Compound & Symmetry & Theory & Volume [Å³ per atom] & experimental value \\
\hline
BeHf3N & Cmcm & DFT-r2SCAN & 15.4 & - \\
NiLi2O2F & C2/m & r2SCAN+U & 8.3 & - \\
YSc2N3 & Immm & DFT-r2SCAN & 12.5 & - \\
Al4BaO7 & C2/c & DFT-HSE06 & 13.8 & - \\
Fe8Co3 & C2/m & DFT-r2SCAN & 11.5 & - \\
Ga4HgAs4S & R3m & r2SCAN+rVV10 & 23.0 & - \\
NiSc2P & Amm2 & DFT-r2SCAN & 16.7 & - \\
Rb3GdBr6 & C2/c & DFT-r2SCAN & 38.2 & - \\
Mo4Nb5Ti2 & I4/mmm & DFT-r2SCAN & 16.7 & - \\
Zr2YN3 & P-3m1 & DFT-r2SCAN & 12.8 & - \\
MoYB4 & Pbam & DFT-r2SCAN & 10.6 & volume 10.51 Å³/atom (diffraction) \\
Ta2Hf & P63/mmc & DFT-r2SCAN & 19.7 & - \\
In2PdCa & Cmcm & DFT-r2SCAN & 22.7 & - \\
Ti2Bi5O12 & C2/m & DFT-r2SCAN & 14.1 & - \\
GeSi3O8 & P3221 & DFT-HSE06 & 13.2 & - \\
Pt2Pd5 & C2/m & r2SCAN+rVV10 & 14.8 & - \\
Ti2Hf2C3 & C2/m & DFT-r2SCAN & 13.0 & - \\
Cs2NaHoCl6 & Fm-3m & r2SCAN+rVV10 & 29.8 & - \\
Th5C & R-3m & DFT-r2SCAN & 28.1 & - \\
ordered Cd0.8Zn0.2S & R3m & DFT-r2SCAN & 24.2 & - \\
Ag2MgSiSe3S & Cm & DFT-r2SCAN & 24.2 & - \\
CdSc6Te2 & Pnma & DFT-PBEsol & 23.1 & - \\
ScBr & R-3m & r2SCAN+rVV10 & 25.8 & - \\
Ta2HfC3 & P-3m1 & DFT-r2SCAN & 11.5 & - \\